{"compound": "C26H10F4S4", "space_group": "P2_1/c, no. 14", "system": "pressure: 1.5 GPa", "method": "r²SCAN+D3(BJ)", "largest S–ligand distance in the first coordination shell [Å]": 1.757, "dilatation ΔV/V [%]": -8.013}
{"compound": "C4H10", "space_group": "P2_1/c, no. 14", "method": "HSE06+D3", "remark": "doubtful: two programs disagree under rVV10", "volume [Å³/atom]": 8}
{"compound": "ordered GaAs0.4Sb0.6", "space_group": "I-4m2, no. 119", "system": "+1.6% [110] uniaxial strain", "method": "GW (G0W0 from r²SCAN)", "calculated band gap [eV]": 0.9}
{"compound": "TaPd7", "space_group": "I4/mmm, no. 139", "method": "GFN1-xTB (tight binding)", "bulk elastic modulus [GPa]": 166}
{"compound": "Rh8Co", "space_group": "I4/mmm, no. 139", "system": "pressure: 8 GPa", "method": "PET-OMat-S (machine-learned potential)", "volume [Å³/atom]": 13}
{"compound": "C3H6N8", "space_group": "P-1", "system": "at 1 GPa", "method": "HSE06+D3(BJ)", "remark": "doubtful: the cell isn't fully relaxed", "volume [Å³/atom]": 8, "measured": "C3H6N8 (P-1) at ambient pressure: volume 8.57 Å³/atom (150 K, diffraction)"}
{"compound": "HfTaF6", "space_group": "Fm-3m, no. 225", "method": "DFT-r2SCAN", "remark": "doubtful: two programs disagree under PBEsol", "mean NN distance [Å]": 2.038}
{"compound": "C2H8FN4O4P", "space_group": "Cc, no. 9", "system": "-0.8% [001] uniaxial strain", "method": "rVV10", "calculated band gap [eV]": 4.9}
{"compound": "Co2Pt4AuCu", "space_group": "P4mm", "method": "DFT-PBEsol", "transverse acoustic velocity vT in polycrystalline form [km s⁻¹]": 2.167, "θD from elastic constants [K]": 302.2}
{"compound": "TiCo2", "space_group": "Cmmm, no. 65", "method": "DFT-PBEsol", "theoretical density [g/cm3]": 7.944, "mean NN distance [Å]": 2.460, "lattice constant a [Å]": 3.579, "b lattice parameter [Å]": 11.13, "lattice constant c [Å]": 3.478, "mean Co-site bond distance (CN = 12) [Å]": 2.528}
{"compound": "gamma-Li3PO4", "system": "+2% biaxial strain parallel to (010)", "method": "DFT-r2SCAN", "volume [Å³/atom]": 10, "measured": "unstrained Li3PO4 (Pnma): volume 9.85 Å³/atom (diffraction)"}
{"compound": "Ta2VSnSe8", "space_group": "P3m1, no. 156", "system": "-1% [11-20] uniaxial strain", "method": "r²SCAN+rVV10", "volume [Å³/atom]": 23}